According to MACE-MPA-0 (machine-learned potential), rhombohedral Y2CoPd3 (R-3m, rhombohedral) has a volume of 18.5 Å³ per atom.
According to r²SCAN, monoclinic Ca3La6BC2Sn3 (C2/m, monoclinic) has an energy of formation of -0.54 eV per atom.
At the DD-RSH-CAM level, triclinic PdO2F2 (P-1, triclinic) (at 2 GPa) shows a theoretical smallest direct gap of 3.229 eV.
According to PET-OMAD-S (machine-learned potential), monoclinic In4ZnS3 (P2/c, monoclinic) has a volume of 21.8 Å³ per atom.
At the HSE06+D3(BJ) level, monoclinic XeC2O4F2 (C2/m, monoclinic) (at 3 GPa) shows a mean electron mass of 1.87 electron masses.
At the r²SCAN level, hexagonal La2PdAs2 (P63/mmc, hexagonal) (at 1 GPa) shows a reflectance at 589 nm of 36.28 %, a refractive index at 589 nm of 3.103, an extinction coefficient at 589 nm of 1.626, a refractive index at 193 nm of 1.846 and an extinction coefficient at 193 nm of 2.155.
At the HSE06 level, NaCl-type indium phosphide shows a volume of 20.5 Å³ per atom. Measurements on InP (F-43m) find a volume of 25.03 Å³/atom (diffraction).
According to rSCAN, HfCo4Ga3 (I4/mmm) has a density of states within about 0.2 eV of the Fermi level of 0.547 states/eV per atom.
At the HSE06 level, triclinic Nb2W2CN2 (P1, triclinic) shows a theoretical band gap of 0.00 eV.
At the PET-OMat-S (machine-learned potential) level, NiSn8 (P-62m) shows a shear modulus (Hill average) of 3.84 GPa, a Young's modulus (Hill average) of 11.19 GPa, an elastic constant C11 of 42.17 GPa, an elastic constant C12 of 41.04 GPa, an elastic constant C13 of 38.73 GPa and an elastic constant C33 of 54.91 GPa.
According to PET-OMat-S (machine-learned potential), trigonal Nb3Cr8Zn (P3m1, trigonal) has a volume of 13.7 Å³ per atom.
At the rev-vdW-DF2 level, rhombohedral vanadium ditelluride (VTe2) (R3m, rhombohedral) (at 1.5 GPa) shows a change in volume of -3.562 %.